Simulation summary

We ran SOGGA on Zr3Si4C7 [R3m] (remark: doubtful) and found that its average electron effective mass is 0.51 m_0.

When Cr2RhPt [Cmmm] (on the lattice of V2RhPt) is calculated with TPSS, the magnetic moment is 0.39 μB per atom.

As measured, Si (Fd-3m) has a volume of 20.02 Å³/atom (diffraction). When Si [Pm-3m] is calculated with r²SCAN, the average volume per atom is 16.1 Å³ per atom.

When C16H8F6O6S2 [P-1] (at 1.5 GPa) is calculated with HSE06+D3, the calculated bandgap is 2.59 eV.